compound	symmetry	system	functional	remark	result	observed
cubic lithium iodide	-	on the r2SCAN+rVV10 structure	r2SCAN+rVV10 with independent particles and G0W0's gap, where absorption reaches 1 per μm	-	calculated E_g,opt 6.56 eV	band gap 6.0 eV
Pb2O3	P21/c	-	DFT (PBE)	-	calculated band-gap energy 1.04 eV	-
YNiSi3	Cmmm, #65	-	BLYP	-	longitudinal sound speed c_l 6.65 km/s; transverse sound speed c_T 3.98 km/s; θ_Debye 506 K	Debye temperature 466 K (orthorhombic Cmmm, single crystal, calorimetric, thermal relaxation calorimetry)
K3NaSn3Se8	P4/nbm, #125	-	DFT (PBE)	-	length of lattice vector a 8.371 Å; c 13.923 Å	-
yttrium indium oxide (YInO3)	P6_3cm, #185	-	revPBE	-	average volume per atom 14.6 Å3/atom	volume 13.86 Å³/atom (diffraction)
cubic lutetia	-	-	HSEsol	-	c33 256 GPa; c44 86.5 GPa; c66 86.5 GPa	-
CdCl2-type nickel(II) chloride	-	-	LAK	-	length of lattice vector a 3.535 Å; c 17.377 Å	a = 3.465, c = 17.304 Å (single crystal, single-crystal X-ray diffraction)
KH	Fm-3m	-	r2SCAN meta-GGA	-	formation enthalpy -0.29 eV per atom	formation enthalpy -58 kJ/mol (cubic)
tungsten tetrachloride (WCl4)	C2/m, #12	-	r2SCAN+D4	-	spin moment of tungsten 0.00 Bohr magnetons	-
calcium zinc oxysulfide (CaZnOS)	P6_3mc, #186	-	HSE06 hybrid DFT	-	length of lattice vector a 3.757 Å; c 11.421 Å	a = 3.757 Å (hexagonal)
manganese tetraboride (MnB4)	P2_1/c, #14	-	AM05	-	orientation-averaged shear modulus G 252 GPa; aggregate Young's modulus 588 GPa; ν (polycrystalline) 0.166; c11 556 GPa; c12 96.0 GPa; c13 115 GPa	-
FeB-type hafnium monosilicide	-	-	revTPSS	-	length of lattice vector a 6.828 Å; length of lattice vector b 3.758 Å; c 5.206 Å	a = 6.889, b = 3.772, c = 5.223 Å (diffraction, on the paper's own axes)
Ag2In2GeSe6	Cc, #9	on the r2SCAN+rVV10 structure	PBEsol with ACBN0's U's	-	calculated band-gap energy 0.98 eV	band gap 1.62 eV (100 K, optical absorption edge)
tetragonal platinum monosulfide	-	-	MACE-MPA-0 (a learned potential that was trained on PBE), at its own relaxed structure and not DFT's	-	formation enthalpy -0.42 eV per atom	formation enthalpy -81.6 kJ/mol (cooperite)
brucite (magnesium dihydroxide)	-	on the r2SCAN+rVV10 structure	diffusion Monte Carlo	-	binding energy per atom relative to free atoms 4.27 eV per atom	cohesive energy 2005.9 kJ/mol (298 K)
KAg2PS4	I-42m, #121	-	DFT (PBE)	-	average volume per atom 23.4 Å3/atom	volume 22.56 Å³/atom (diffraction)
chalcopyrite magnesium silicon phosphide	-	-	BEEF-vdW	-	calculated minimum direct energy gap 1.61 eV	band gap 2.34 eV (chalcopyrite, UV-vis-NIR transmittance)
AuCu3-type LuPt3	-	-	vdW-DF-cx	-	length of lattice vector a 4.033 Å	a = 4.027 Å (diffraction)
BaAl4Se7	Pc, #7	on the r2SCAN+rVV10 structure	HSE06 with spin-orbit coupling	-	calculated minimum direct energy gap 3.32 eV	-
beta-K2SO4-type thallium(I) selenate	-	-	optB86b-vdW	-	formation enthalpy -0.88 eV per atom	formation enthalpy -635.8 kJ/mol, or -0.9414 eV/atom (298.15 K, solubility measurements)
C15 TaCo2	-	-	vdW-DF3-opt2	-	average volume per atom 12.4 Å3/atom	volume 12.59 Å³/atom (diffraction)
trinickel silicide (Ni3Si)	Pm-3m, #221	-	HSE06 hybrid DFT	-	length of lattice vector a 3.462 Å	a = 3.5 Å (L1_2)
spinel CdCr2S4	Fd-3m	-	r2SCAN+D4	-	total magnetic moment per atom 0.86 μ_B/atom	saturation moment per atom 0.86 μB (spinel)
demicheleite-(Br) (bismuth sulfide bromide)	-	-	DFT (PBE)	it relaxed far from the starting structure	length of lattice vector a 8.181 Å; length of lattice vector b 4.067 Å; c 11.574 Å	a = 8.02, b = 4.01, c = 9.7 Å (diffraction, on the paper's own axes)
orthorhombic lanthanum scandate	Pnma, #62	-	r2SCANh	-	length of lattice vector a 5.787 Å; length of lattice vector b 8.084 Å; c 5.668 Å	a = 5.791, b = 8.095, c = 5.68 Å (diffraction, on the paper's own axes)
diaspore (aluminium oxyhydroxide)	Pnma, #62	-	vdW-DF2	-	average volume per atom 7.9 Å3/atom	volume 7.38 Å³/atom (diffraction)
orthorhombic germanium monosulfide	-	-	r2SCAN+rVV10	-	length of lattice vector a 10.574 Å; length of lattice vector b 3.604 Å; c 4.424 Å	a = 10.44, b = 3.65, c = 4.3 Å (diffraction, on the paper's own axes)
Bi3O4Cl	C2/c	-	DFT (PBEsol)	-	average volume per atom 18.4 Å3/atom	volume 18.66 Å³/atom (293 K, diffraction)
Tl6SI4	P4/mnc, #128	-	HSE06 hybrid DFT	-	calculated band-gap energy 2.37 eV	band gap 2.1 eV
cadmium silicon phosphide chalcopyrite	-	-	rVV10	-	average volume per atom 21.9 Å3/atom	-
monoclinic bismuth(III) oxide	-	-	MS2	-	length of lattice vector a 5.842 Å; length of lattice vector b 8.130 Å; c 7.455 Å; crystallographic angle β 112.62 °	a = 5.849, b = 8.166, c = 7.51 Å (monoclinic alpha, P21/c setting, on the paper's own axes)
Ba2SmInSe5	Cmc2_1, #36	on the r2SCAN+rVV10 structure	DD-r2SCANH	4f levels left out	calculated minimum direct energy gap 2.39 eV	-